| formula | symmetry | system | functional | remark | result | observed |
|---|---|---|---|---|---|---|
| ordered In0.5Ga0.5S0.5Se0.5 | - | two-dimensional crystal | PBE+rVV10L | doubtful | electron affinity χ 4.49 eV | - |
| SnMgGe2N4 | Cm | - | r2SCAN meta-GGA | - | mean Ge–neighbor distance (4 nearest neighbors) 1.862 angstrom | - |
| Cd2AsI | - | sheet, two layers, turned 180°, I over a hollow | revPBE+D3(BJ)+SOC | doubtful | valence band maximum below the vacuum level 3.99 eV | - |
| PdNiTe2Se2 | No. 10 | 1 + 1 superlattice | PET-OMat-S (machine-learned potential) | - | volume 22.1 Å³/atom | - |
| ordered CdTe0.25S0.25Se0.5 | No. 10 | 2 + 2 superlattice | DFT (PBE) | - | crystallographic density Dx 6.331 g/cm^3; mean distance to the closest neighbouring atom 2.708 angstrom; unit cell dimension a 7.425 angstrom; b-axis length 4.036 angstrom; lattice parameter c 13.59 angstrom; lattice angle β of the conventional cell 98.66 ° | - |
| Mg3Zn3S4Se2 | No. 146 | 1 + 1 superlattice | DFT (PBEsol) | - | conduction-band effective mass 0.16 m_e | - |
| In2AlN3 | No. 156 | - | DFT (PBE) | doubtful: it includes the strain energy of another functional's geometry | E_form -0.26 eV/atom | - |
| FePdPt2 | P4/mmm | - | MACE-MPA-0 (machine-learned potential) | - | B0 219 GPa | - |
| ZrS2 | - | two-dimensional crystal, two layers, turned 180°, S over a deeper S | HSEsol | - | electron affinity χ 5.16 eV | - |
| MgSn2I3Br3 | No. 157 | 1 + 1 superlattice | PET-OMat-S+D3(BJ) (machine-learned potential) | - | B0 26 GPa | - |
| GaAlAs2 | P3m1 | - | GLLB-SC | - | hole effective mass mh* harmonically averaged over directions 0.216 m_e | - |
| MoS2 | - | two-dimensional crystal, two layers, parallel, S over S | DFT-LDA | - | valence band maximum below the vacuum level 5.74 eV | - |
| PbCdSeS | No. 160 | - | DFT-LDA | - | conduction-band effective mass 0.20 m_e | - |
| IrNiCu2 | No. 156 | - | DFT (PBE) | - | E_form 0.07 eV/atom | - |
| NiV2 | Fm-3m | - | RPBE | doubtful: it includes the strain energy of another functional's geometry | E_form 0.47 eV/atom | - |
| ordered Cd0.5Hg0.5S | No. 156 | 2 + 2 superlattice | DFT (PBE) | - | theoretical energy band gap 0.15 eV | - |
| Ni6GaGe | No. 123 | 2 + 2 superlattice | DFT (PBE) | doubtful | density of electronic states g(E) within roughly 0.4 eV on either side of the Fermi level 0.805 states/eV per atom | - |
| Ga3P2As | No. 115 | - | HSE06@PBE | - | theoretical energy band gap 2.04 eV | - |
| In2Ga2P2BiSb | No. 156 | 2 + 2 superlattice | PET-MAD-S 1.6 (machine-learned potential) | - | E_form -0.10 eV/atom | - |
| ScInAlN3 | No. 44 | - | PET-MAD-S 1.6+D3(BJ) (machine-learned potential) | - | volume 10.6 Å³/atom | - |
| rock-salt CsBr | Fm-3m | - | DFT (PBEsol) | - | volume 46.6 Å³/atom | - |
| CsCl-type LiAg | - | - | DFT (PBEsol) | - | density of electronic states g(E) within roughly 0.4 eV on either side of the Fermi level 0.295 states/eV per atom; Voigt–Reuss–Hill shear modulus 14.28 GPa; Hill-averaged Young's modulus 39.06 GPa; elastic tensor component C11 52.89 GPa; elastic tensor component C12 47.20 GPa; elastic tensor component C44 35.14 GPa | - |
| α-SnS | - | - | DFT-LDA | - | volume 23.2 Å³/atom | volume = 24.31 Å³/atom (diffraction) |
| ordered In0.5Ga0.5Te | - | two-dimensional crystal, two layers, parallel, Te over Te | PBE+D3(BJ) | doubtful | valence band maximum below the vacuum level 5.07 eV | - |